When Si3N4 (R-3) is calculated with r²SCAN, the density ρ is 3.22 g/cm^3, the signed distance to the hull of all other phases (positive above) is 144 meV/atom and the cohesive energy (E_coh) is 5.88 eV per atom. Experimentally, Si3N4 (hexagonal) has a density of 3180 kg/m³ and a cohesive energy of 5.93 eV per atom (atomization energy from thermochemical data at 298 K).
We ran r2SCAN+rVV10 on P2O3 (P21) and found that its shear modulus is 20 GPa and its E-modulus is 48 GPa.
We ran r²SCAN on Cs3ErAs2 (Pccm) and found that its ΔHf is -0.88 eV per atom.
When Cs2GeCl4(021) surface (P21212) is calculated with r2SCAN+rVV10, the surface energy σ is 0.20 J m⁻².
When Be2BPN4(102) surface (I-42m) is calculated with r²SCAN, the surface energy σ is 2.49 J m⁻².
When Sc6CoSb2 (P-62m) is calculated with r²SCAN, the bulk elastic modulus is 78 GPa.
When the (11-20) surface of B2SO6 (R32) is calculated with r2SCAN+rVV10, the surface energy σ is 0.13 J m⁻².
When K2Ba(VO)2(P2O7)2 (Cm) is calculated with r2SCAN+U, the ΔHf is -2.65 eV per atom.
When KW3Si6 (P4/nmm) (nonmagnetic calculation) is calculated with r2SCAN+rVV10, the mean atomic volume is 19.6 Å^3/atom.
We ran r²SCAN on Rh2InSn2 (P-3m1) and found that its mean atomic volume is 19.4 Å^3/atom.
When NaCa3CeV3O13(010) surface (P-1) (on: anion) is calculated with r2SCAN+U, the E_ads(H) on an anion is -1.05 eV.
We ran r²SCAN on TaW (Pm-3m) and found that its density ρ is 18.03 g/cm^3, its signed distance to the hull of all other phases (positive above) is 9 meV/atom, its cohesive energy (E_coh) is 8.06 eV per atom and its density of states at the Fermi level is 0.78 per eV per atom.
We ran r²SCAN on Na4Ga3Ge3O12(OH) (R3c) and found that its ΔHf is -1.92 eV per atom.
We ran r2SCAN+rVV10 on CsTaWN4 (P-3m1) and found that its ΔHf is -0.84 eV per atom.
When Zn4B6O13 (I-43m) is calculated with HSE06, the mean atomic volume is 9.1 Å^3/atom. In experiments on it, the volume is 9.05 Å³/atom (diffraction).
When Zr5O2N5(001) surface (C2/m) is calculated with r²SCAN, the surface energy σ is 1.46 J m⁻².
We ran r2SCAN+rVV10 on LiIn2GaSb2Te2 (P-4m2) and found that its mean atomic volume is 32.0 Å^3/atom.
We ran r²SCAN on Zr3Ga (Pm-3n) and found that its density ρ is 6.85 g/cm^3, its signed distance to the hull of all other phases (positive above) is 73 meV/atom, its cohesive energy (E_coh) is 5.30 eV per atom and its density of states at the Fermi level is 0.99 per eV per atom.
When Ra2P(01-12) surface (P-3m1) is calculated with r2SCAN+D4, the surface energy σ is 0.31 J m⁻².
We ran r²SCAN on CdAs2 (I4122) and found that its density ρ is 5.71 g/cm^3, its signed distance to the hull of all other phases (positive above) is -31 meV/atom and its cohesive energy (E_coh) is 2.42 eV per atom. Experimentally, it has a density of 5.88 g/cm³ (tetragonal).
We ran r2SCAN+U on RaCuO2 (P42/mmc) and found that its mean atomic volume is 16.0 Å^3/atom.
We ran r²SCAN on V5B6(110) surface (Pmma) and found that its vacuum work function is 4.66 eV.
When Lu3HfV4O12 (P21/m) is calculated with r²SCAN, the density ρ is 8.20 g/cm^3, the signed distance to the hull of all other phases (positive above) is 65 meV/atom, the cohesive energy (E_coh) is 6.80 eV per atom and the density of states at the Fermi level is 0.19 per eV per atom.
We ran r2SCAN+rVV10 on CaY2O2(103) surface (I4/mmm) and found that its vacuum work function is 2.99 eV.